Computed values

## Mg2TeS (space group Pm, #6)
DFT (PBEsol) results
volume: 27.4 A^3/atom

## BaSrCu2As2 (space group P-3m1, #164)
MACE-MPA-0 (machine-learned potential) results
volume: 24.2 A^3/atom

## Hf3NbTa4Ge4 (space group Amm2, #38)
hybrid DFT (HSE06) results
volume: 18.0 A^3/atom

## Sc3Ru2Zn (space group P4/mmm, #123)
PET-OMat-S (machine-learned potential) results
volume: 17.5 A^3/atom

## AgCuZnSiS4 (space group I-4, #82)
PET-OMAD-S (machine-learned potential) results
volume: 18.8 A^3/atom

## SnZn4Te5 (space group P3m1, #156)
DFT (r2SCAN) results
volume: 31.4 A^3/atom

## SrSnSO6 (space group P312, #149)
hybrid DFT (HSE06) results
volume: 12.8 A^3/atom

## Sr2PbSe3 (space group P-3m1, #164)
MACE-MPA-0 (machine-learned potential) results
volume: 31.1 A^3/atom

## NbMo2C (space group Cmcm, #63)
r2SCAN+SOC results
volume: 13.3 A^3/atom

## CaMnSi2O6 (space group R-3), -3% uniaxial strain along [11-20]
DFT (r2SCAN) results
volume: 12.6 A^3/atom
measured: unstrained CaMnSi2O6 (C2/c): volume = 11.65 Å³/atom (diffraction)

## Sn6STe5 (space group P-3m1, #164)
DFT (r2SCAN) results
volume: 30.9 A^3/atom

## half-Heusler lithium zinc arsenide, at 4.5 GPa
PBEsol+D3(BJ) results
volume: 15.4 A^3/atom

## Ga4N2PAs (space group P-42m, #111)
DFT (LDA) results
volume: 15.6 A^3/atom

## CaInPd2 (space group P4/mmm)
DFT (LDA) results
volume: 17.7 A^3/atom

## CuC2NH2Br (space group P-1, #2), under biaxial strain of +1.2% in the (010) plane
rev-vdW-DF2 results
volume: 13.7 A^3/atom
measured: unstrained CuC2NH2Br (P-1): volume = 13.89 Å³/atom (120 K, diffraction)

## Al5P2Sb3 (space group C2, #5)
DFT (PBEsol) results
volume: 25.2 A^3/atom

## wurtzite aluminium arsenide, -2.4% uniaxial strain parallel to [0001]
GFN1-xTB (tight binding) results
volume: 21.4 A^3/atom
measured: unstrained AlAs (F-43m): volume = 22.67 Å³/atom (diffraction)

## CsKBrI (space group R3m, #160), +1% uniaxial strain parallel to [0001]
PBEsol+D3 results
volume: 42.6 A^3/atom

## ZrTaV2Ge2 (space group P4mm, #99)
LAK results
volume: 16.5 A^3/atom

## PtAu5 (space group Cmmm, #65)
DFT (r2SCAN) results
volume: 17.1 A^3/atom

## MoPt2 (space group Fd-3m)
DFT (LDA) results
volume: 15.5 A^3/atom
measured: MoPt2 (Immm): volume = 14.77 Å³/atom (diffraction)

## Ca2SnGeCl8 (space group P-1)
r2SCAN+rVV10 results
volume: 27.5 A^3/atom

## NbTaMo4 (space group P3m1, #156)
DFT (PBEsol) results
volume: 16.0 A^3/atom

## Sr2TiSnO6 (space group I4/m)
PBEsol+U results
volume: 12.7 A^3/atom

## Al3NAs2 (space group I-4m2), +1.5% uniaxial strain along [110]
DFT (PBEsol) results
volume: 17.8 A^3/atom

## Ti6AgAl (space group P-6m2)
r2SCAN+SOC results
volume: 16.8 A^3/atom

## ZnMoN2 (space group P63/mmc, #194), under biaxial strain of -0.75% in the (10-10) plane
DFT (LDA) results
volume: 9.4 A^3/atom

## MnFe2ZnN (space group P4/mmm), -1% biaxial strain in the (110) plane
DFT (r2SCAN) results
volume: 11.3 A^3/atom

## Sr2SeH2 (space group P-3m1, #164)
DFT (LDA) results
volume: 21.1 A^3/atom

## TaW2MoSi8 (space group Pmmm, #47)
rMS-RPBEl results
volume: 13.7 A^3/atom

## RhCo4 (space group I4/m, #87)
DFT (r2SCAN) results
volume: 11.6 A^3/atom

## InNH2 (space group P3m1, #156)
DFT (LDA) results
volume: 12.1 A^3/atom